{"compound": "BeZn₃STe₃", "space_group": "R3m, rhombohedral", "method": "r²SCAN0", "calculated band gap [eV]": 3.1}
{"compound": "RaSr₂Se₃", "space_group": "P3̄m1, trigonal", "method": "DFT-HSE06", "calculated band gap [eV]": 3.0}
{"compound": "TiMo₂", "space_group": "Cmmm, orthorhombic", "system": "fixed TiNb₂ cell", "method": "r²SCAN+SOC", "calculated band gap [eV]": 0.0}
{"compound": "Ge₂STeSe₂", "space_group": "Cm, monoclinic", "system": "fixed Si₂STeSe₂ cell", "method": "DD-RSH-CAM", "calculated band gap [eV]": 1.9}
{"compound": "wurtzite-derived Mg₂PN₃", "system": "uniaxial strain ε = +1% along [001]", "measured": "unstrained Mg2PN3 (Cmc21): band gap = 5.3 eV (powder, N K-edge X-ray emission and absorption spectroscopy)", "method": "SOGGA11-X", "calculated band gap [eV]": 7.2}
{"compound": "LaOBr", "space_group": "P4/nmm, tetragonal", "system": "under 1.5 GPa", "measured": "LaOBr (P4/nmm) at ambient pressure: band gap = 5.35 eV (powder, diffuse reflectance)", "method": "DFT-PBEsol", "calculated band gap [eV]": 3.6}
{"compound": "LaNi₂P₂", "space_group": "I4/mmm, tetragonal", "system": "under 6 GPa", "measured": "LaNi2P2 (I4/mmm) at ambient pressure: band gap = 0 eV (metallic, no gap)", "method": "r²SCAN+rVV10", "calculated band gap [eV]": 0.0}
{"compound": "TlGeGaF₆", "space_group": "P3, trigonal", "system": "fixed TlSnGaF₆ cell", "method": "DFT-HSE06", "calculated band gap [eV]": 5.7}
{"compound": "Bi₂S₃", "space_group": "P2₁/c, monoclinic", "measured": "Bi2S3 (Pnma): band gap = 1.3 eV (direct)", "method": "HSE06+D3(BJ)", "calculated band gap [eV]": 1.2}
{"compound": "Cs2SrCd2S4", "space_group": "C2/m", "system": "on the lattice of Cs2SrZn2S4", "method": "PBEsol0", "calculated band gap [eV]": 3.6}
{"compound": "AlBN₂", "space_group": "R3m, rhombohedral", "system": "uniaxial strain ε = -0.75% along [0001]", "method": "DFT-r2SCAN", "calculated band gap [eV]": 3.6}
{"compound": "LiSrAs", "space_group": "P4/nmm, tetragonal", "system": "fixed LiSrP cell", "method": "DFT-HSE06", "calculated band gap [eV]": 1.3}
{"compound": "TaN", "space_group": "Pm3̄m, cubic", "measured": "TaN (ε, hexagonal B35): band gap = 0 eV (a metal, no gap)", "method": "DFT-HSE06", "calculated band gap [eV]": 0.0}
{"compound": "MnAl", "space_group": "Pm3̄m, cubic", "system": "ε_biax = -1% in the (111) plane", "method": "DFT-r2SCAN", "calculated band gap [eV]": 0.0}
{"compound": "In₃Ga₃SeS₂Te₃", "space_group": "P1, triclinic", "method": "HSE12", "calculated band gap [eV]": 1.1}
{"compound": "Sc₂Pd₂Zn", "space_group": "Immm, orthorhombic", "system": "fixed Sc₂Ni₂Zn cell", "method": "WC", "calculated band gap [eV]": 0.0}
{"compound": "YMo₂Al₄", "space_group": "I4/mmm, tetragonal", "method": "LDA (VWN)", "calculated band gap [eV]": 0.0}
{"compound": "Mo₅W₃", "space_group": "Cmmm, orthorhombic", "method": "DFT-HSE06", "calculated band gap [eV]": 0.0}
{"compound": "WAs₂", "space_group": "C2/m, monoclinic", "system": "ε_biax = +2.4% in the (010) plane, all other strains zero", "method": "DFT-r2SCAN", "calculated band gap [eV]": 0.0}
{"compound": "pyrite-type MgO₂", "measured": "MgO2 (Pa-3): optical gap = 4.41 eV (nanostructure, UV-Vis absorption)", "method": "GW (G0W0 from HSE06)", "calculated band gap [eV]": 8.5}
{"compound": "RbK₄AuP₂", "space_group": "R3̄m, rhombohedral", "method": "DFT-HSE06", "calculated band gap [eV]": 1.7}
{"compound": "Mg₃ZnO₄", "space_group": "P3m1, trigonal", "system": "under uniaxial strain of +2% in the [0001] direction, other dimensions fixed", "method": "DFT-PBEsol", "calculated band gap [eV]": 2.0}
{"compound": "MgPb₂SSe₂", "space_group": "Cmc2₁, orthorhombic", "system": "fixed MgHg₂SSe₂ cell", "method": "SCAN", "calculated band gap [eV]": 0.3}
{"compound": "SnGe₃S₈", "space_group": "P4̄, tetragonal", "method": "evGW0@r²SCAN", "calculated band gap [eV]": 3.9}
{"compound": "LaAg4Al2", "space_group": "I4/mmm", "method": "WC", "calculated band gap [eV]": 0.0}
{"compound": "CrPb₄", "space_group": "Im3̄m, cubic", "method": "HISS", "remark": "not the ground state", "calculated band gap [eV]": 0.0}
{"compound": "Ti₄N", "space_group": "Pm3̄m, cubic", "method": "r²SCAN+SOC", "calculated band gap [eV]": 0.0}
{"compound": "C2Br4S2", "space_group": "P21/c", "system": "on the lattice of C2Cl4S2", "method": "evGW0@r²SCAN", "calculated band gap [eV]": 4.3}
{"compound": "Y₃Au₃Ag₃Al₂Ga", "space_group": "Imm2, orthorhombic", "system": "uniaxial strain ε = +3.6% along [001]", "method": "DFT-HSE06", "calculated band gap [eV]": 0.0}
{"compound": "SnSi7", "space_group": "P-4m2", "system": "-1% biaxial strain in the (001) plane", "method": "TASK", "calculated band gap [eV]": 0.6}
{"compound": "Ge₅Pb₃C₆", "space_group": "Cm, monoclinic", "method": "HISS", "calculated band gap [eV]": 0.0}
{"compound": "CuIn₃As₂S₂", "space_group": "P4̄m2, tetragonal", "method": "TM", "calculated band gap [eV]": 0.0}